{"formula": "BaGeMoO6", "sg": "P312, trigonal", "xc": "PBE", "electron effective mass [mₑ]": 0.80}
{"formula": "TiSSe", "sg": "P-6m2", "xc": "PBE+D3(BJ)", "V/N [Å^3/atom]": 19.6}
{"formula": "ZrHfSiO6", "sg": "P2, monoclinic", "xc": "PBEsol", "V/N [Å^3/atom]": 20.7}
{"formula": "rhombohedral LaGaO3", "sg": "R-3c, rhombohedral", "xc": "MACE-MPA-0 (machine-learned potential)", "remark": "without LO-TO splitting", "highest Γ-point phonon frequency [1/cm]": 660}
{"formula": "Ho2HfV2Ga6", "sg": "Pmmn", "xc": "PBE", "heat of formation [eV per atom]": -0.41}
{"formula": "NaYIr5Ag5", "sg": "Cmm2", "case": "at 9 GPa", "xc": "PBEsol", "calculated energy band gap [eV]": 0.00}
{"formula": "body-centered cubic Mo", "case": "20 GPa", "xc": "PBE", "calculated energy band gap [eV]": 0.00, "measured": "Mo (Im-3m) at ambient pressure: band gap = 0 eV (a metal, no gap)"}
{"formula": "Na3MnCPO7", "sg": "P21/m", "case": "-1.6% uniaxial strain along [010]", "xc": "mBJ", "maximum local spin moment [μ_B]": 4.588}
{"formula": "vacancy-ordered double perovskite Rb2PdI6", "xc": "PET-OMat-S (machine-learned potential)", "Hill shear modulus [GPa]": 4.16, "polycrystalline Young's modulus (Hill) [GPa]": 10.81, "C11 [GPa]": 12.78, "C12 [GPa]": 7.18, "C44 [GPa]": 5.42, "Hill-averaged Poisson ratio": 0.301}
{"formula": "2H-SiC", "sg": "P63mc, hexagonal", "case": "uniaxially strained by -1.5% along [0001]", "xc": "LDA", "electron effective mass [mₑ]": 0.35, "measured": "unstrained SiC (alpha, wurtzite, P63mc): electron mass = 0.6 m_e (300 K)"}
{"formula": "rock-salt LiBr", "sg": "Fm-3m, cubic", "case": "1.5 GPa", "xc": "PBE+D4", "V/N [Å^3/atom]": 19.1, "measured": "LiBr (Fm-3m) at ambient pressure: volume = 20.81 Å³/atom (diffraction)"}
{"formula": "Co4Pt2TiNiAl8", "sg": "Imm2, orthorhombic", "case": "biaxially strained by +1% in the (001) plane", "xc": "PBE", "a-axis length [angstrom]": 6.626, "cell parameter along the b axis [angstrom]": 8.055, "c-axis lattice parameter [angstrom]": 7.958, "density [g/cc]": 7.415, "mean nearest-neighbour (NN) spacing [angstrom]": 2.504, "minimum distance from Ni to its nearest neighbors [angstrom]": 2.428}
{"formula": "PbSiGe2", "sg": "Pmm2, orthorhombic", "case": "uniaxially strained by +1.6% along [100]", "xc": "PET-MAD-S 1.6 (machine-learned potential)", "strain energy per atom [meV atom⁻¹]": 1.596, "uniaxial stress (tension positive) [GPa]": 1.200}
{"formula": "CaCr2O4", "sg": "Imma, orthorhombic", "xc": "PBEsol", "K_0 [GPa]": 122, "measured": "CaCr2O4 (Pnma): bulk modulus = 183 GPa (295 K, synchrotron X-ray diffraction to 16.2 GPa)"}
{"formula": "ordered Sc0.5Ga0.5N", "sg": "R-3m, rhombohedral", "xc": "LDA", "calculated energy band gap [eV]": 1.36}
{"formula": "CrTaS4", "sg": "Cmmm, orthorhombic", "case": "uniaxially strained by +0.75% along [010]", "xc": "PBEsol", "a-axis length [angstrom]": 8.002, "cell parameter along the b axis [angstrom]": 8.219, "c-axis lattice parameter [angstrom]": 3.378, "density [g/cc]": 5.400, "mean nearest-neighbour (NN) spacing [angstrom]": 2.345, "minimum distance from Cr to its nearest neighbors [angstrom]": 2.292}